Crystal; Space group; Case; Theory; Remark; Result; measured
pre-perovskite PbTiO3; I4/m; -; r²SCAN; -; "lattice constant a 12.47 Å; lattice constant c 3.790 Å; density 6.834 g/cm³; mean distance to the nearest neighbour 1.918 Å"; "a = 12.385, c = 3.82 Å (293 K, diffraction); PbTiO3 (P4mm): density 7.9 g/cm³ (single crystal)"
vanadium (V); Pm3̄n; -; r²SCAN; -; "lattice constant a 4.769 Å; density 6.238 g/cm³; mean distance to the nearest neighbour 2.455 Å"; V (bcc, Im-3m): density 6110 kg/m³ (292 K)
A15 Zr₃Au; Pm3̄n; +1.5% biaxial strain in the (111) plane; r²SCAN; -; "lattice constant a 5.535 Å; density 9.223 g/cm³; mean distance to the nearest neighbour 2.840 Å; shortest distance from Au to its first shell of neighbours 3.057 Å; longest distance from Au to its first shell of neighbours 3.131 Å; strain normal to the (111) plane -1.677 %"; unstrained Zr3Au (A15, Pm-3n): a = 5.482 Å
hafnium tantalum vanadium carbide (HfTaV₂C₄); C2/m; +4.5% uniaxial strain along [100]; r²SCAN; -; "lattice constant a 10.62 Å; lattice constant b 3.060 Å; lattice constant c 5.325 Å; density 9.947 g/cm³; mean distance to the nearest neighbour 2.148 Å; shortest distance from Hf to its first shell of neighbours 2.250 Å"; -
TaWV2S8; Pmm2; spins ferromagnetic; r²SCAN+D3(BJ); -; "lattice constant a 3.217 Å; lattice constant b 12.13 Å; lattice constant c 5.576 Å; density 5.517 g/cm³; mean distance to the nearest neighbour 2.384 Å"; -
yttrium pentaphosphide (YP₅); P2₁/m; +2% uniaxial strain along [100]; HSE; -; "lattice constant a 5.043 Å; lattice constant b 9.340 Å; lattice constant c 5.317 Å; density 3.305 g/cm³; mean distance to the nearest neighbour 2.292 Å; shortest distance from P to its first shell of neighbours 2.154 Å"; -
gittinsite (CaZrSi₂O₇); -; -; HSE; -; "lattice constant a 6.850 Å; lattice constant b 8.697 Å; lattice constant c 4.693 Å; density 3.632 g/cm³; mean distance to the nearest neighbour 1.725 Å; β of the conventional cell 101.7 °"; a = 6.852 Å (single crystal, single-crystal X-ray diffraction, on the paper's own axes), density 3.624 g/cm³ (gittinsite, calculated from cell, X-ray)
Ni2AgSn2; I41/amd; -; GGA-PBE; -; "lattice constant a 4.649 Å; lattice constant c 17.25 Å"; -
magnesium cadmium mercury sulfide (MgCd₂Hg₂S₅); R3m; at 8 GPa; r²SCAN; -; "lattice constant a 4.005 Å; lattice constant c 48.85 Å; density 5.952 g/cm³; mean distance to the nearest neighbour 2.435 Å; shortest distance from Mg to its first shell of neighbours 2.358 Å; longest distance from Mg to its first shell of neighbours 2.388 Å"; -
AuCuS; Cmcm; -; GGA-PBEsol; -; "lattice constant a 3.880 Å; lattice constant b 6.981 Å; lattice constant c 7.928 Å; density 9.050 g/cm³; mean distance to the nearest neighbour 2.292 Å"; -
barium strontium oxide (BaSrO₄); C2/m; at 16 GPa; GGA-PBEsol; doubtful; lattice constant a 6.359 Å; -
Zr₂Rh₄NiPd intermetallic; Cmmm; -; r²SCAN; -; "lattice constant a 7.643 Å; lattice constant b 7.930 Å; lattice constant c 3.955 Å; density 10.52 g/cm³; mean distance to the nearest neighbour 2.718 Å"; -